With rev-vdW-DF2, we obtain for ReSnS₂Te₂ in P6̄m2, No. 187 a cell volume per atom of 24 A^3/atom.
Calculations on Ge₅SiN₈ in Pm, No. 6 ((100)-plane biaxial strain: -2%) with PET-OMAD-S (machine-learned potential) yield a cell volume per atom of 12 A^3/atom.
Calculations on MgSiN₂ in P3m1, No. 156 with r2SCAN yield a cell volume per atom of 11 A^3/atom.
Calculations on CaZn₂Sb₂ in I4/mmm, No. 139 (at 4 GPa) with PET-OMat-S (machine-learned potential) yield a cell volume per atom of 23 A^3/atom. As measured, CaZn2Sb2 (P-3m1) at ambient pressure has a volume of 25.50 Å³/atom (diffraction).
With LDA, we obtain for SrCa2F6 in I4/mmm (+1% biaxial strain in the (001) plane) a cell volume per atom of 14 A^3/atom.
Calculations on BaAuTeF in P4/nmm, No. 129 with SevenNet-l3i5 (machine-learned potential) yield a cell volume per atom of 25 A^3/atom.
Calculations on L12 ScGa₃ in Pm3̄m, No. 221 with PET-OMat-S (machine-learned potential) yield a cell volume per atom of 18 A^3/atom. As measured, it has a volume of 17.17 Å³/atom (diffraction).
Calculations on wurtzite AlAs in P63mc with PET-MAD-S 1.6 (machine-learned potential) yield a cell volume per atom of 23 A^3/atom. When AlAs (F-43m) is measured, the volume is 22.67 Å³/atom (diffraction).
Calculations on Pb₂ZrTiO₆ in P4mm, No. 99 with SevenNet-l3i5 (machine-learned potential) yield a cell volume per atom of 14 A^3/atom.
With PBEsol, we obtain for CSi₃ in R3, No. 146 a cell volume per atom of 15 A^3/atom.
Calculations on Mg₂ZnCl₆ in C2/m, No. 12 with optB88-vdW yield a cell volume per atom of 22 A^3/atom.
With GFN1-xTB (tight binding), we obtain for Ge₃Si₅ in Cm, No. 8 (+1% strain applied along the [100] axis) a cell volume per atom of 23 A^3/atom.
Calculations on MgSc2C2 in P-6m2 (-0.5% biaxial strain in the (0001) plane) with MACE-MPA-0 (machine-learned potential) yield a cell volume per atom of 15 A^3/atom.
Calculations on AgCuGa in R3m, No. 160 with PBE yield a cell volume per atom of 16 A^3/atom.
Calculations on fluorite-type AuGa₂ with PET-MAD-S 1.6 (machine-learned potential) yield a cell volume per atom of 19 A^3/atom. Measurements on AuGa2 (Fm-3m) find a volume of 18.57 Å³/atom (diffraction).
With PBE, we obtain for Os₂P₂NF in Pc, No. 7 a cell volume per atom of 13 A^3/atom.
Calculations on SrCaAsI in Pmm2 with r2SCAN yield a cell volume per atom of 45 A^3/atom.
Calculations on WMoS₄ in P6̄m2, No. 187 ((0001)-plane biaxial strain: -1.5%) with GFN1-xTB (tight binding) (remark: doubtful: it relaxed to a cell whose proportions differ from the given one's by over 8%) yield a cell volume per atom of 17 A^3/atom.
Calculations on LiW₂O₄ in Fd3̄m, No. 227 with PBEsol yield a cell volume per atom of 10 A^3/atom.
With PET-OMat-S (machine-learned potential), we obtain for ZrSi₆C₇ in I4̄m2, No. 119 a cell volume per atom of 11 A^3/atom.
With LDA, we obtain for Tl₂Ga₂SeTe₃ in Fmm2, No. 42 (+0.75% strain applied along the [100] axis) a cell volume per atom of 28 A^3/atom.
Calculations on Sn₃C₂Ge in P3m1, No. 156 with PBE yield a cell volume per atom of 20 A^3/atom.
With PET-OMat-S (machine-learned potential), we obtain for Pb₂FeTaO₆ in P4/mmm, No. 123 (remark: not the ground state) a cell volume per atom of 13 A^3/atom.
Calculations on Li₂SnMoO₆ in R3̄, No. 148 ((0001)-plane biaxial strain: -4.5%) with PET-OMAD-S (machine-learned potential) yield a cell volume per atom of 10 A^3/atom.